First-principles data

compound & space group & case & functional & result & observed \\
\hline
Cu & Fm$\bar{3}$m & +1% [111] uniaxial strain & r2SCAN & average volume per atom 11.5 Å3/atom & unstrained Cu (Fm-3m): volume 11.81 Å³/atom (diffraction) \\
rock salt CdTe & - & - & LDA & average DOS within approximately ±0.2 eV of the Fermi level 0.447 states/eV per atom; mean magnitude of the group velocity on the Fermi surface 6.155 10⁵ m/s; Hill shear modulus 25.19 GPa; Young's modulus (Voigt–Reuss–Hill average) 66.45 GPa; total energy per atom referenced to the zinc-blende (B3) structure 110.3 meV per atom; ν$_{VRH}$ 0.319 & CdTe (F-43m): shear modulus 14.2 GPa, Poisson's ratio 0.4; CdTe (zincblende, F-43m): Young's modulus 37 GPa \\
white tin (Sn) & - & (001) in-plane biaxial strain of +2.4%, no out-of-plane cell relaxation & WC & resistivity–mean free path product in the basal plane 7.981 10⁻¹⁶ Ω m²; ρ$_{0}$ × λ (∥ c) 9.489 10⁻¹⁶ Ω m²; mean in-plane stress σ$_{∥}$ (positive = tensile) 2.615 GPa & - \\
GeC & R$\bar{3}$m & +3% [1$\bar{1}$00] uniaxial strain & optB86b-vdW & theoretical VBM–CBM gap 0.44 eV & - \\